Computed values

r2SCAN+rVV10 predicts that FeScO3 [R32] (at 4 GPa) has a maximum spin magnetic moment on a single atom of 3.764 μ_B. As measured, FeScO3 (R3c) at ambient pressure has an ordered moment of 3.71 μB (for Fe, 5 K, neutron powder diffraction).
DFT-PBEsol predicts that WTeMoO₉ [P3̄m1] (P3̄m1 ordering, 0% unlike pairs) has an average volume per atom of 14 Å^3/atom.
PBE+D3(BJ) gives InGaAl6N8 [Pm] (remark: doubtful: it includes the strain energy of another functional's geometry) a heat of formation of -1.2 eV atom⁻¹.
PBE+D3(BJ) gives WVS₃Se [P3m1] (+1.6% equibiaxial strain in (0001), other strain components zero) a net magnetic moment μ of 0.1 μB per atom.
Stillinger-Weber (force field) predicts that greenockite (CdS) ((0001)-plane biaxial strain: +3%) (remark: without LO-TO splitting) has a maximum zone-center phonon frequency (no LO-TO splitting) of 368 1/cm. When CdS (F-43m) is measured, the highest zone-centre phonon is 246 cm⁻¹ (film, 4.1 nm, 100 K, in situ resonant Raman).
DFT (LDA) predicts that rocksalt InN [Fm3̄m] (constrained to the ScN lattice) has a Hill-averaged shear modulus GH of 157.9 GPa, an E_VRH of 410.3 GPa, a second-order elastic constant C11 of 582.3 GPa, a second-order elastic constant C12 of 219.4 GPa and a second-order elastic constant C44 of 143.9 GPa.
DFT-r2SCAN gives BaSrHf₂O₆ [P4/mmm] (uniaxial strain ∥ [001]: +0.5%) an electron effective mass m* of 0.48 m0.
WC predicts that WSi₂ [Fm3̄m] has a heat of formation of 0.5 eV atom⁻¹. As measured, WSi2 (C11 tetragonal, I4/mmm) has a formation enthalpy of -22 kcal/mol, or -0.318 eV/atom.
DFT-PBE gives RbAu₃AsI [P3m1] a computed minimum direct band gap of 0.616 eV.
DFT-r2SCAN gives HfNiSi2 [Pmma] (at 12 GPa) a computed energy gap of 0.0 eV.
PET-OMat-S (machine-learned potential) gives NbCoSi₂ [P4/mmm] a bulk elastic modulus of 175 GPa.
DFT-PBE gives LaTaO₄ [Cmc2₁] ((001)-plane biaxial strain: +1.5%) (remark: doubtful) an electron effective mass m* of 1.49 m0.